crystal; space group; case; functional; atomic volume [A^3/atom]; measured
As1 Cd1 Ge1 P1; #24; -; PBEsol+D3(BJ); 23.3; -
Ca2MnNi2; C2/m; -; PET-OMat-S (machine-learned potential); 19.4; -
Cu1 Ga1 I4; #82; P = 1.5 GPa; r²SCAN+SOC; 33.9; Cu1 Ga1 I4 (I-4) at ambient pressure: volume = 35.91 Å³/atom (diffraction)
Hg4 Mg1 S4 Se1; #160; -; HISS; 25.5; -
Ga6Se5S; P3m1; +2.4% uniaxial strain along [1-100]; PET-OMAD-S+D3(BJ) (machine-learned potential); 22.7; -
Al1 Ga1 N2; #166; P = 8 GPa; r²SCAN-L; 8.6; -
GeF₄ (germanium(IV) fluoride); #217; P = 4 GPa; vdW-DF-cx; 13.5; GeF4 (I-43m) at ambient pressure: volume = 16.50 Å³/atom (diffraction)
Ga1 In3 S3 Se3; #146; (0001) in-plane biaxial strain of -3%; hybrid DFT (HSE06); 22.0; -
Mg1 O6 Sc2 Sn1; #146; P = 8 GPa; DFT (LDA); 10.7; -
BC8 elemental silicon; -; -; DFT (LDA); 17.8; volume = 18.26 Å³/atom (diffraction)
In6 Ir1; #123; (110) in-plane biaxial strain of -1.5%; DFT (r2SCAN); 23.9; -
Ca2HfNbSb4; P2/m; -; DFT (r2SCAN); 27.1; -
Sn1 Te4 Zn3; #215; -; mBEEF; 32.9; -
Mg2Y2ZnAu3; I4mm; -; r²SCAN+SOC; 20.2; -
Nb2 Ta1; #227; -; DFT (LDA); 17.6; -
Au1 Ni1 Y1 Zn1; #160; (0001) in-plane biaxial strain of +2.25%; DFT-PBEsol; 18.1; -
Ba3Mg3AsN2H3; R3; -; MACE-MPA-0 (machine-learned potential); 19.3; -
Br1 Cs2 I1 O8; #119; -; r²SCAN+D3(BJ); 20.6; -
Pt3 Ta2; #139; -; DFT (r2SCAN); 16.5; -
wurtsalt ZnZrN₂; -; (0001) in-plane biaxial strain of +1.5%; DFT-PBEsol; 12.3; -
cubic BAs; F-43m; -; AM05; 13.6; volume = 13.63 Å³/atom (diffraction)
Au1 Ti1 Zr2; #123; (100) in-plane biaxial strain of +1.6%; r²SCAN-L; 20.5; -
Ga1 La1 N1 Si1; #129; -; r²SCAN+SOC; 17.8; -
Cu1 Ni1 Si4; #166; -; DFT-PBEsol; 13.8; -